Cu4Hg8PtGa3S16 (No. 82) was studied in DFT (r2SCAN), where its highest magnetic moment on any atom equals 0.70 μ_B, its saturation magnetic polarisation Js equals 0.00 T and its min(E_non-FM) − EFM equals -67 meV per magnetic atom. Gd6Zn23 (Fm-3m) was studied in DFT (r2SCAN), where its highest magnetic moment on any atom equals 7.19 μ_B, its saturation magnetic polarisation Js equals 0.00 T, its modulus of the electron spin polarization P(EF) equals 0.00 % and its min(E_non-FM) − EFM equals -30 meV per magnetic atom. BaRuB (No. 129) was studied in DFT (r2SCAN) (remark: the magnetic order is undecided), where its highest magnetic moment on any atom equals 0.10 μ_B, its saturation magnetic polarisation Js equals 0.11 T and its modulus of the electron spin polarization P(EF) equals 15 %. Pt31MoS32 (No. 44) was studied in DFT (r2SCAN), where its highest magnetic moment on any atom equals 2.34 μ_B, its saturation magnetic polarisation Js equals 0.00 T and its min(E_non-FM) − EFM equals -1 meV per magnetic atom. Within DFT (r2SCAN), double perovskite La2MgRhO6 (remark: the magnetic order is undecided) is found to have a highest magnetic moment on any atom of 0.51 μ_B, a saturation magnetic polarisation Js of 0.09 T and a min(E_non-FM) − EFM of 3 meV per magnetic atom. Within DFT (r2SCAN), Cr3AlC2 (No. 187) is found to have a highest magnetic moment on any atom of 1.85 μ_B, a saturation magnetic polarisation Js of 1.01 T, a modulus of the electron spin polarization P(EF) of 66 % and a min(E_non-FM) − EFM of 16 meV per magnetic atom. TlPdF6 (P-1) was studied in r²SCAN+rVV10, where its highest magnetic moment on any atom equals 0.60 μ_B, its saturation magnetic polarisation Js equals 0.00 T and its min(E_non-FM) − EFM equals -3 meV per magnetic atom. Within DFT (r2SCAN), shandite-type Co3Sn2S2 (remark: the magnetic order is undecided) is found to have a highest magnetic moment on any atom of 0.44 μ_B, a saturation magnetic polarisation Js of 0.11 T, a modulus of the electron spin polarization P(EF) of 100 % and a min(E_non-FM) − EFM of 4 meV per magnetic atom. In experiments on it, the ordered moment is 0.33 μB (rhombohedral shandite, single crystal, for Co, 10 K, SQUID hysteresis loop) and the saturation moment per atom is 0.1243 μB (powder, magnetisation). Er2FeCo2 (No. 64) was studied in DFT (r2SCAN) (remark: 4f moments left out), where its highest magnetic moment on any atom equals 2.51 μ_B, its saturation magnetic polarisation Js equals 0.00 T, its modulus of the electron spin polarization P(EF) equals 0.00 % and its min(E_non-FM) − EFM equals -32 meV per magnetic atom. Within DFT (r2SCAN), Re3Co (No. 194) is found to have a highest magnetic moment on any atom of 0.83 μ_B, a saturation magnetic polarisation Js of 0.14 T, a modulus of the electron spin polarization P(EF) of 41 % and a min(E_non-FM) − EFM of 11 meV per magnetic atom. Gd2RuGa4Sn2 (I4/mmm) was studied in DFT (r2SCAN), where its highest magnetic moment on any atom equals 7.11 μ_B, its saturation magnetic polarisation Js equals 0.00 T, its modulus of the electron spin polarization P(EF) equals 0.00 % and its min(E_non-FM) − EFM equals -15 meV per magnetic atom. Ba7Cu16MnO16 (No. 121) was studied in r²SCANh, where its highest magnetic moment on any atom equals 4.32 μ_B and its saturation magnetic polarisation Js equals 0.09 T. Within DFT (r2SCAN), Ni2MnGa (No. 139) is found to have a highest magnetic moment on any atom of 3.63 μ_B, a saturation magnetic polarisation Js of 1.15 T, a modulus of the electron spin polarization P(EF) of 0.00 % and a min(E_non-FM) − EFM of 57 meV per magnetic atom. Experiment gives Ni2MnGa (14M martensite) a saturation magnetisation of 0.603 T (nominal composition). Experiment gives Ni2MnGa (L2_1, Fm-3m) an ordered moment of 3.86 μB (for Mn). Ti2VIn (No. 123) was studied in r²SCAN+rVV10, where its highest magnetic moment on any atom equals 1.50 μ_B, its saturation magnetic polarisation Js equals 0.00 T, its modulus of the electron spin polarization P(EF) equals 0.00 % and its min(E_non-FM) − EFM equals -20 meV per magnetic atom. MnCo5Ga4 (C2/m) was studied in DFT (r2SCAN), where its highest magnetic moment on any atom equals 3.38 μ_B, its saturation magnetic polarisation Js equals 0.00 T, its modulus of the electron spin polarization P(EF) equals 0.00 % and its min(E_non-FM) − EFM equals -15 meV per magnetic atom. Within DFT (r2SCAN), CaLaN (P4/nmm) (remark: the magnetic order is undecided) is found to have a highest magnetic moment on any atom of 0.04 μ_B, a saturation magnetic polarisation Js of 0.05 T and a modulus of the electron spin polarization P(EF) of 15 %. MgMnGeO4 (No. 62) was studied in r²SCAN+U, where its highest magnetic moment on any atom equals 4.24 μ_B, its saturation magnetic polarisation Js equals 0.00 T and its min(E_non-FM) − EFM equals -15 meV per magnetic atom. Sr5Bi3 (No. 193) was studied in DFT (r2SCAN) (remark: the magnetic order is undecided), where its highest magnetic moment on any atom equals 0.06 μ_B, its saturation magnetic polarisation Js equals 0.04 T and its modulus of the electron spin polarization P(EF) equals 26 %. VIn3Al8Sb12 (P1) was studied in r²SCAN+rVV10, where its highest magnetic moment on any atom equals 2.09 μ_B, its saturation magnetic polarisation Js equals 0.00 T and its min(E_non-FM) − EFM equals -4 meV per magnetic atom. Sr4Mg4ZnCo3(PO4)8 (P1) was studied in r²SCAN+U (remark: the magnetic order is undecided), where its highest magnetic moment on any atom equals 2.57 μ_B, its saturation magnetic polarisation Js equals 0.06 T and its min(E_non-FM) − EFM equals -1 meV per magnetic atom. Gd2NBr3 (No. 2) was studied in DFT (r2SCAN) (remark: the magnetic order is undecided), where its highest magnetic moment on any atom equals 6.84 μ_B, its saturation magnetic polarisation Js equals 0.00 T and its min(E_non-FM) − EFM equals -3 meV per magnetic atom. Co2AlGe (No. 225) was studied in DFT (r2SCAN), where its highest magnetic moment on any atom equals 0.80 μ_B, its saturation magnetic polarisation Js equals 0.34 T, its modulus of the electron spin polarization P(EF) equals 43 % and its min(E_non-FM) − EFM equals 54 meV per magnetic atom. Within r²SCAN0, Sr16CrSi7O32 (No. 1) (remark: the magnetic order is undecided) is found to have a highest magnetic moment on any atom of 1.49 μ_B and a saturation magnetic polarisation Js of 0.03 T. Within hybrid DFT (HSE06), Ca2CrWO6 (P21/c) (remark: the magnetic order is undecided) is found to have a highest magnetic moment on any atom of 2.36 μ_B and a saturation magnetic polarisation Js of 0.21 T. Within hybrid DFT (HSE06), Ca16N8SF7 (No. 2) (remark: the magnetic order is undecided) is found to have a highest magnetic moment on any atom of 0.40 μ_B, a saturation magnetic polarisation Js of 0.02 T and a min(E_non-FM) − EFM of 0.0 meV per magnetic atom. Ba8Mn8O21 (No. 6) was studied in DFT (r2SCAN), where its highest magnetic moment on any atom equals 3.02 μ_B, its saturation magnetic polarisation Js equals 0.00 T and its min(E_non-FM) − EFM equals -120 meV per magnetic atom. η-carbide-type Ti4Ni2O was studied in DFT (r2SCAN), where its highest magnetic moment on any atom equals 0.46 μ_B, its saturation magnetic polarisation Js equals 0.40 T, its modulus of the electron spin polarization P(EF) equals 43 % and its min(E_non-FM) − EFM equals 7 meV per magnetic atom. Within DFT (r2SCAN), Mn2FeCo (No. 216) (remark: the magnetic order is undecided) is found to have a highest magnetic moment on any atom of 3.60 μ_B, a saturation magnetic polarisation Js of 1.00 T, a modulus of the electron spin polarization P(EF) of 26 % and a min(E_non-FM) − EFM of -28 meV per magnetic atom. Zr6GaC4 (Cmcm) was studied in DFT (r2SCAN) (remark: the magnetic order is undecided), where its highest magnetic moment on any atom equals 0.05 μ_B, its saturation magnetic polarisation Js equals 0.02 T and its modulus of the electron spin polarization P(EF) equals 0.00 %. Within DFT (r2SCAN), PuNi3-type GdFe3 (R-3m) is found to have a highest magnetic moment on any atom of 7.58 μ_B, a saturation magnetic polarisation Js of 0.11 T, a modulus of the electron spin polarization P(EF) of 54 % and a min(E_non-FM) − EFM of -150 meV per magnetic atom. Experimentally, it has a saturation moment per atom of 0.4475 μB. Within DFT (r2SCAN), TaFeSi (Pnma) is found to have a highest magnetic moment on any atom of 2.17 μ_B, a saturation magnetic polarisation Js of 0.00 T, a modulus of the electron spin polarization P(EF) of 0.00 % and a min(E_non-FM) − EFM of -80 meV per magnetic atom. Co3Pd5 (No. 123) was studied in r²SCAN+rVV10, where its highest magnetic moment on any atom equals 2.24 μ_B, its saturation magnetic polarisation Js equals 0.85 T, its modulus of the electron spin polarization P(EF) equals 62 % and its min(E_non-FM) − EFM equals 20 meV per magnetic atom.